[AFQMC on cohesion (with the RPA's size correction)] Be3Te4Zn (space group P-43m, cubic): AFQMC atomization energy per atom = 3.185 eV/atom, proportion of the cohesion energy arising from correlation effects = 36 %
[the RPA on the volume (on PBEsol's orbitals)] NaBiO2 (space group C2/c): RPA equilibrium volume = 15.41 Å³ per atom; vs expt.: volume 15.60 Å³/atom (diffraction)
[r2SCAN] MgCoGa (space group Cmcm), (001) surface: surface energy = 1.3 J/m2
[r2SCAN] Mn5Co (space group Cmmm): maximum on-site magnetic moment = 3.62 μB, μ_0M = 0.00 T, magnitude of the spin polarisation of the Fermi-level density of states = 0.00 %
[r2SCAN+rVV10] Na2AlH5 (space group C2/c), no spin: enthalpy of formation = -0.2 eV/atom
[r2SCAN] CdCu2GeSe2Te2 (space group Fmm2, orthorhombic): density ρ = 5.84 g/cm³, E_hull (compound itself excluded from the hull) = 29 meV/atom, cohesive energy = 3.10 eV/atom
[r2SCAN] Fe2Ir3 (space group R-3m, rhombohedral): maximum on-site magnetic moment = 3.08 μB, μ_0M = 0.00 T, magnitude of the spin polarisation of the Fermi-level density of states = 0.00 %, ferromagnetic stabilization energy relative to the lowest competing magnetic order = -61 meV per magnetic atom
[a learned potential, at 300 K with vibrations, on a structure that the potential relaxed and DFT didn't] ordered CdSn0.5Si0.5P2 (space group I-4, tetragonal): MLIP atomic volume at 300 K with phonon contributions = 22.99 Å³ per atom